We ran PBEsol on Co2IrRu (space group C2/m) (under uniaxial strain of +1.6% in the [010] direction) and found that its net spin moment is 0.66 Bohr magnetons per atom.
When a sheet of TiVO4 is calculated with PW91, the calculated energy gap is 0.00 eV.
We ran PBEsol on ordered Mg0.5Zn0.5O (space group Pmc2_1) (strained +3% in shear between [001] and [100]) and found that its calculated energy gap is 1.98 eV. Experiment gives Mg0.5Zn0.5O (alloy, P63mc) a band gap of 4.5 eV (film).
We ran PBEsol on B-ditantalum pentoxide (space group C2/c) (+2.4% biaxial strain in (001), no Poisson relaxation) and found that its direction-averaged hole mass m_h (harmonic mean) is 4.480 mₑ, its total energy per atom referenced to zero strain is 13.74 meV atom⁻¹ and its direction-averaged in-plane stress σ_ip (positive for tension) is 7.810 GPa.
We ran GW (G0W0 from PBE) on beta-cristobalite silicon(IV) oxide (space group Fd-3m) and found that its calculated min. direct gap is 8.487 eV. Experiment gives SiO2 (P42/mnm) an optical gap of 8.75 eV (single crystal, 290 K, optical absorption threshold).
We ran PBEsol on InBi (space group Immm) (+0.5% uniaxial strain along [100]) and found that its mean atomic volume is 29.1 Å³/atom. Measurements on unstrained InBi (P4/nmm) find a volume of 29.88 Å³/atom (diffraction).
We ran PBEsol on Ag2AuSn (space group Fm-3m) and found that its enthalpy of formation is -0.01 eV per atom.
When In2O (diindium monoxide) (space group Pn-3m) is calculated with revPBE, the density of states within about 0.2 eV of the Fermi energy is 0.564 states/eV per atom.
We ran GFN1-xTB (tight binding) on GaN (gallium mononitride) and found that its mean atomic volume is 13.0 Å³/atom. Experiment gives it a volume of 11.52 Å³/atom (diffraction).
When Ga2S3 (digallium trisulfide) (space group R-3c) (with the lattice vectors of In2S3) is calculated with PBE, the lowest optical phonon frequency at Γ (imaginary shown as negative) is -65.16 cm^-1.
We ran PBEsol on AlAs2Sc (space group P4/mmm) and found that its enthalpy of formation is -0.74 eV per atom.
When cubic perovskite yttrium monoaluminate is calculated with PBE, the elastic modulus C44 is 144.8 GPa.
We ran PBE on Al6Re (space group Cmcm) and found that its lattice parameter a is 7.626 Å, its cell length b is 6.619 Å, its lattice parameter c is 9.087 Å, its mass density is 5.041 g/cm3, its mean nearest-neighbour distance is 2.587 Å and its minimum first-shell distance around Re is 2.541 Å. Measurements on it find a density of 5.1 g/cm³ (X-ray).
When CHfMo2N3Ti (space group P3m1) (under uniaxial strain of +3.6% in the [1-100] direction) is calculated with PET-OMAD-S (machine-learned potential), the total energy per atom referenced to zero strain is 15.54 meV atom⁻¹ and the applied uniaxial stress (σ > 0 for tension) is 13.25 GPa.
When HfSSe (space group P3m1) (-0.5% equibiaxial strain in (0001)) is calculated with rev-vdW-DF2, the mean atomic volume is 23.0 Å³/atom.
When MgZn7S8 (space group P3m1) (+3% biaxial strain in the (0001) plane, other dimensions held) is calculated with PBE, the direction-averaged hole mass m_h (harmonic mean) is 0.402 mₑ, the total energy per atom referenced to zero strain is 16.52 meV atom⁻¹ and the direction-averaged in-plane stress σ_ip (positive for tension) is 4.195 GPa.
When TaSi3Ge4 (space group P-43m) is calculated with GFN1-xTB (tight binding) (remark: without LO-TO splitting), the ω_max(Γ) is 332 cm^-1.
When AgF4Ni (space group Cmmm) is calculated with PBE (remark: doubtful), the density of states within about 0.2 eV of the Fermi energy is 0.357 states/eV per atom and the spin polarization near E_F is 41.87 %.
When Se (space group P3121) is calculated with vdW-DF2, the calculated min. direct gap is 0.733 eV. In the lab, Se (P3121) shows a smallest direct gap of 1.95 eV (at an unstated temperature).
We ran PBE+D3(BJ) on hexagonal La2O3 (space group P-3m1) (-1.5% biaxial strain in the (0001) plane) and found that its lowest optical phonon frequency at Γ (imaginary shown as negative) is 104.5 cm^-1.
We ran PBE on MnFeNi6 (space group P4/mmm) (remark: doubtful: it includes the strain energy of another functional's geometry) and found that its enthalpy of formation is -0.10 eV per atom.
We ran PBE on AuIrMo6 (space group Pm-3) (+1% equibiaxial strain in (110)) and found that its density of states within about 0.2 eV of the Fermi energy is 1.078 states/eV per atom, its total energy per atom referenced to zero strain is 2.890 meV atom⁻¹ and its direction-averaged in-plane stress σ_ip (positive for tension) is 2.990 GPa.
We ran PBE on Fe3Co2Mn (space group P4/mmm) and found that its mass density is 8.188 g/cm3, its mean nearest-neighbour distance is 2.459 Å, its lattice parameter a is 2.838 Å, its lattice parameter c is 8.567 Å and its mean distance d_avg of the 14 nearest atoms from the Mn site is 2.622 Å.
We ran PBEsol on a 2D form of Hf2Se6Ti (uniaxial strain of -1% in the sheet plane, transverse to the shortest primitive vector) and found that its WF is 5.25 eV.